crystal  space group  experimental value  method  volume per atom [Å^3/atom]
CsInIBr  Pm  -  r²SCAN+rVV10  43.0
La3Mg3Pd2Au  P-62m, #189  -  DFT-r2SCAN  24.4
Ca3Au2In4  C2/m, #12  -  DFT-r2SCAN  25.3
AgSbTeSe  P4/mmm, #123  -  r²SCAN+rVV10  25.4
cubic YSn3  -  -  DFT-r2SCAN  25.9
La8Co2Ru  C2/m, #12  -  DFT-r2SCAN  31.4
Hf3CoRh2  P4/mmm, #123  -  DFT-r2SCAN  16.8
K3H2At3  P-1, #2  -  r²SCAN+rVV10  38.9
LiScIn2I6  R3, #146  -  r²SCAN+rVV10  36.8
AgMnCl3  R-3, #148  -  r²SCAN+U  22.9
C15H13N5O  P-1, #2  -  r²SCAN+rVV10  9.5
Co3RhGa4  Pmmm, #47  -  DFT-r2SCAN  12.2
CaWO4  Cmc21  CaWO4 (I41/a): volume 13.04 Å³/atom (298 K, diffraction)  DFT-r2SCAN  12.8
Li4FeGeO6  C2, #5  -  r²SCAN+U  8.5
Sr2Pd4GaSb3  P-4m2, #115  -  DFT-r2SCAN  22.4
TiHg2Cd  P4/mmm  -  DFT-r2SCAN  20.1
EuSbF8  P2_1/m, #11  -  DFT-r2SCAN  14.1
Na2MnFeF7  Imma, #74  -  r²SCAN+U  13.3
LaPt2Sb2  P2_1/m, #11  -  DFT-r2SCAN  23.0
C7H2N4O4  P2_1/c, #14  -  r²SCAN+rVV10  11.2
Na2NiO2  Cmc2_1, #36  volume 11.84 Å³/atom (diffraction)  r²SCAN+U  11.6
C24H35I2NO5  P1  -  r²SCAN+rVV10  9.9
HfZrCoCu  Amm2, #38  -  DFT-r2SCAN  16.7
SrAuZn2In  I4mm, #107  -  DFT-r2SCAN  22.7
Cs2LiAlSb2  Ibam, #72  -  r²SCAN+rVV10  34.1
YAgP2S6  P-31c  -  r²SCAN+rVV10  22.4
Ag3Te2  P-42_1m, #113  -  r²SCAN+rVV10  25.5
Np2ZrS6  C2/m, #12  -  r²SCAN+rVV10  23.8
Au6ZnAl  I4/mmm, #139  -  DFT-r2SCAN  16.6
TlLaBr4  C2/c  -  r²SCAN+rVV10  39.9
ZrAgZn17  R3m, #160  -  DFT-r2SCAN  15.0
Sc5GeBi2  Pnma, #62  -  DFT-r2SCAN  23.2